Q: What does GGA-PBE give for a neutral scandium vacancy (V$_\text{Sc}$) (site 3 of 3) in rhombohedral Sc$_{3}$InAlN$_{5}$ (R3m, rhombohedral) (30-atom cell, from the pure elements)?
A: The E$_{form}$ is 8.79 eV.

Task: estimate the GGA-PBEsol result for tetragonal Fe$_{3}$Ni$_{2}$ (P4/mmm, tetragonal).
Answer: density of states N(E) averaged over approximately E$_{F}$ ± 0.4 eV 0.881 states/eV per atom, spin polarization near E$_{F}$ -14.06 % and maximum local spin moment 2.472 μB
In experiments on Fe0.6Ni0.4 (alloy, Fm-3m), the ordered moment is 2.44 μB (polycrystal, for Fe, 298 K, disordered, neutron scattering).

Task: estimate the GGA-PBE result for neutral sulfur on the selenium site (S$_\text{Se}$) in orthorhombic CuGaSSe (I2$_{1}$2$_{1}$2$_{1}$, orthorhombic) (32-atom cell).
Answer: calculated largest gap near E$_{F}$ 0.286 eV and calculated HOMO-LUMO energy gap ΔE$_{HL}$ 0.286 eV
In the lab, undoped CuGaSSe (I-42d) shows an optical gap of 1.92 eV (temperature not clearly stated, probably 77 K, absorption).

Q: What does GGA-PBEsol give for rhombohedral Li$_{2}$TaNbO$_{6}$ (R$\bar{3}$, rhombohedral)?
A: The cell volume per atom is 10.6 Å³/atom.

Q: What does GGA-PBEsol give for monoclinic ordered PbS$_{0.4}$Se$_{0.6}$ (C2/m, monoclinic)?
A: The calculated largest gap near E$_{F}$ is 0.351 eV and the calculated HOMO-LUMO energy gap ΔE$_{HL}$ is 0.351 eV.

Q: What does GGA-PBEsol give for the (001) surface of epsilon-Ti2N (P42/mnm) (7.6 Å film)?
A: The density of states N(E) averaged over approximately E$_{F}$ ± 0.2 eV is 0.919 states/eV per atom.

Task: estimate the rVV10 result for a 2D sheet of orthorhombic PbSnS$_{2}$ (Amm2, orthorhombic) (5 layers) (remark: doubtful).
Answer: E$_{vac}$ − E$_{F}$ 2.98 eV
Experiment gives Sn0.5Pb0.5S (alloy, orthorhombic layered (SnS type), Pnma) a work function of 4.2 eV (film, (100) face, UPS).

Q: What does GGA-PBEsol give for a (100)-oriented slab of MgFeF$_{4}$ (about 10 Å thick ({110} on the underlying tetragonal axes), with Br for the outermost F) (remark: doubtful)?
A: The E$_{vac}$ − E$_{F}$ is 5.14 eV.